First-principles data

r2SCAN+rVV10 gives Ba2BiBr [R-3m] a heat of formation of -1.7 eV atom⁻¹.

r2SCAN+rVV10 gives double perovskite Cs2NaLuCl6 (nonmagnetic calculation) a heat of formation of -2.5 eV atom⁻¹. When Cs2NaLuCl6 (ideal cryolite (elpasolite), cubic, Fm-3m) is measured, the formation enthalpy is -2390 kJ/mol (single crystal, 298 K, solution calorimetry with thermochemical cycle).

r2SCAN meta-GGA predicts that tetragonal Ca2SbH2 [I4/mmm, No. 139] has a heat of formation of -0.9 eV atom⁻¹.

r2SCAN meta-GGA predicts that L10 PtZn [P4/mmm, No. 123] has a heat of formation of -0.6 eV atom⁻¹.

r2SCAN meta-GGA predicts that cubic beryllium telluride BeTe [F-43m, No. 216] has a heat of formation of -0.5 eV atom⁻¹.

r2SCAN+rVV10 predicts that half-Heusler LiZnSb has a heat of formation of -0.4 eV atom⁻¹.

DFT (PBEsol) predicts that cubic zinc tin fluoride ZnSnF6 [Fm-3m, No. 225] has a heat of formation of -2.4 eV atom⁻¹.

r2SCAN meta-GGA predicts that cubic cesium lithium thallium fluoride Cs2LiTlF6 [Fm-3m, No. 225] has a heat of formation of -2.7 eV atom⁻¹.

r2SCAN+rVV10 gives zinc-blende ZnSe a heat of formation of -0.8 eV atom⁻¹. Experimentally, it has a formation enthalpy of -163.2 kJ/mol, or -0.8457 eV/atom (zincblende, 300 K).

r2SCAN meta-GGA gives NaTlSe2 [R-3m] a heat of formation of -0.7 eV atom⁻¹.

r2SCAN meta-GGA predicts that cubic Nb3In intermetallic [Pm-3n, No. 223] has a heat of formation of -0.1 eV atom⁻¹.

DFT (PBEsol) gives LiTaF6 [Fm-3m] a heat of formation of -3.3 eV atom⁻¹.

r2SCAN meta-GGA gives tetragonal BaZnIn3 intermetallic [I4mm, No. 107] a heat of formation of -0.5 eV atom⁻¹.

r2SCAN meta-GGA gives cubic Au2TiAl intermetallic [Fm-3m, No. 225] a heat of formation of -0.5 eV atom⁻¹.

r2SCAN meta-GGA gives omeiite (OsAs2) [Pnnm, No. 58] a heat of formation of -0.3 eV atom⁻¹.

r2SCAN+rVV10 predicts that orthorhombic cesium copper tantalum selenide CsCu2TaSe4 [Ama2, No. 40] has a heat of formation of -0.9 eV atom⁻¹.

HSE06+D3 predicts that ThRhSb [F-43m] has a heat of formation of -1.3 eV atom⁻¹.

r2SCAN+rVV10 gives rock-salt SnAs [Fm-3m] a heat of formation of -0.1 eV atom⁻¹.

r2SCAN meta-GGA predicts that CaPtSi [P213] has a heat of formation of -1.1 eV atom⁻¹.